DFT results

## Ba2SiSe4 (No. 40), neutral Ba monovacancy (8-fold site), 28-atom simulation cell
PBEsol+SOC results
remark: doubtful: the moment doesn't fit the electron count, so bands are partly filled on this k-mesh
total magnetic moment per cell: 1.452 μ_B
largest single-site spin moment (m_max): 0.297 μ_B
max. abs. orbital moment on a single atom: 0.025 μ_B

## AmCl3 (No. 176)
TASK results
net magnetization: 1.50 Bohr magnetons per atom

## KNaTa2O6 (P4/mmm)
DFT-PBEsol results
electron effective mass m*: 0.39 m0

## CsCl-type RuSi, Nb on the Si site, 1 in every 16 substituted
DFT-HSE06 results
remark: doubtful
ΔE_sub: 1.14 eV

## TiTaSn4 (No. 140), Nb on the Ti site, 1 in every 4 substituted
DFT-HSE06 results
ΔE_sub: 0.50 eV

## AgGa4Al3 (No. 2), neutral Ga monovacancy (12-fold site), 32-atom simulation cell
MS1 results
average DOS within approximately ±0.4 eV of the Fermi level: 0.387 states/eV per atom

## filled beta-Mn-type Mo3Ni2N, neutral Ni monovacancy, 24-atom simulation cell
DFT-HSE06 results
remark: doubtful: the average over energy may be far from the value at the Fermi level itself, and can even change the other way
average DOS within approximately ±0.4 eV of the Fermi level: 0.456 states/eV per atom

## ordered Hf0.75Zr0.25S1.25Te0.75 (No. 156), Bi on the Te site (site 3 of 3), 1 in every 12 substituted
DFT-r2SCAN results
average DOS within approximately ±0.4 eV of the Fermi level: 0.211 states/eV per atom

## Sc3Cu4Si2 (P-62m), (10-10) surface, 5.5 Å film
WC results
remark: doubtful: it includes the strain energy of another functional's geometry
surface energy per unit area: 2.18 J/m²

## La3AlO6 (No. 36), P on the O site (site 3 of 4), 1 in every 24 substituted
r²SCAN+rVV10 results
ΔE_sub: 6.72 eV

## MgPd8 (No. 139)
DFT-HSE06 results
average DOS within approximately ±0.2 eV of the Fermi level: 0.886 states/eV per atom

## Ag2TeO3(001) (No. 14), 3.6 Å thick film
MS1 results
remark: doubtful: it includes the strain energy of another functional's geometry
surface energy per unit area: 0.12 J/m²

## D019 Ni3Al
DFT (LDA) results
average DOS within approximately ±0.2 eV of the Fermi level: 1.167 states/eV per atom
degree of spin polarisation around E_F: -16.80 %
largest single-site spin moment (m_max): 0.100 μ_B
experiment: Ni3Al (cubic Cu3Au type (L1_2), Pm-3m): ordered moment = 0.075 μB (for Ni, magnetisation)

## RhSn2 (No. 225), Bi on the Sn site, 1 in every 16 substituted
DFT-r2SCAN results
lattice constant a: 6.367 Å
average distance from the dopant site to its 4 nearest neighbors: 2.813 Å
atomic volume change ΔΩ/Ω_0: 0.994 %

## Li2AuSn2 (I41/amd), (001) surface, 14.7 Å film
PBEsol+D3 results
electron work function: 3.80 eV

## TaCo4Al5(110) (No. 123), 4.0 Å thick film
DFT-HSE06 results
remark: doubtful: it includes the strain energy of another functional's geometry
surface energy per unit area: 2.42 J/m²

## Ca6Sb5P (No. 157)
DFT-PBEsol results
average DOS within approximately ±0.4 eV of the Fermi level: 0.184 states/eV per atom
CaP–CaSb mixing energy (P-62m endmembers as reference): 30.59 meV atom⁻¹

## ilmenite-type MgTiO3, In on the Ti site, 1 in every 8 substituted
r²SCAN+D3(BJ) results
total magnetic moment per cell: 1 μ_B
largest single-site spin moment (m_max): 0.161 μ_B

## Ti5Pt5Ge2Si3 (Imm2)
optB88-vdW results
remark: doubtful: it includes the strain energy of another functional's geometry
enthalpy of formation: -0.89 eV/atom

## Sr4GeSeI2 (No. 10), neutral Ge monovacancy, 32-atom simulation cell, with respect to the elemental phases
DFT-PBEsol results
defect formation enthalpy ΔH_f: 2.19 eV

## La2AuZn4Al3 (No. 115), neutral La-on-Al antisite defect (4-fold site), 30-atom simulation cell, with respect to the elemental phases
r²SCAN+SOC results
remark: doubtful: it includes the strain energy of another functional's geometry
defect formation enthalpy ΔH_f: 0.95 eV

## MnGa2S3Te (P1), neutral S vacancy (site 2 of 3), 35-atom cell
DFT-PBEsol results
total magnetic moment per cell: 25 μ_B
largest single-site spin moment (m_max): 4.128 μ_B

## In4NP2As (No. 6), neutral In monovacancy (site 1 of 4), 32-atom simulation cell
DFT-r2SCAN results
remark: doubtful: the result may have an error that comes from the set-up or the analysis
average outward displacement of the defect's nearest neighbors: 0.403 Å

## Nb2VMo(110) (No. 225), 6.7 Å thick film
BLYP results
average DOS within approximately ±0.2 eV of the Fermi level: 1.299 states/eV per atom

## Sb4Te3 (C2/m), Mo substituting for Sb (site 4 of 4), 1 in 24
rVV10 results
total magnetic moment per cell: 2.982 μ_B
largest single-site spin moment (m_max): 2.141 μ_B

## NiCu (No. 194), neutral Cu-on-Ni antisite defect, 36-atom simulation cell
DFT-r2SCAN results
remark: doubtful
average DOS within approximately ±0.4 eV of the Fermi level: 0.934 states/eV per atom
total magnetic moment per cell: 4.943 μ_B

## NbIrIn (No. 189)
MS1 results
remark: doubtful: it includes the strain energy of another functional's geometry
enthalpy of formation: -0.31 eV/atom

## ordered Mg0.75Zn0.25CN2 (No. 166)
DFT-PBEsol results
K_0: 107 GPa

## ordered Sn0.125Ge0.875Se0.875Te0.125 (No. 25), neutral Se monovacancy (site 3 of 5), 32-atom simulation cell, with respect to the elemental phases
DFT-r2SCAN results
remark: doubtful
defect formation enthalpy ΔH_f: 2.18 eV

## PdWP2(11-20) (No. 194), 8.5 Å thick film
vdW-DF3-opt2 results
electron work function: 5.01 eV

## CaScSb (No. 139), neutral Sb-on-Ca antisite defect, 30-atom simulation cell, with respect to the elemental phases
optB86b-vdW results
remark: doubtful: it includes the strain energy of another functional's geometry
defect formation enthalpy ΔH_f: 1.22 eV

## Ta5NbAs3P3 (No. 156)
DFT-HSE06 results
average DOS within approximately ±0.4 eV of the Fermi level: 0.129 states/eV per atom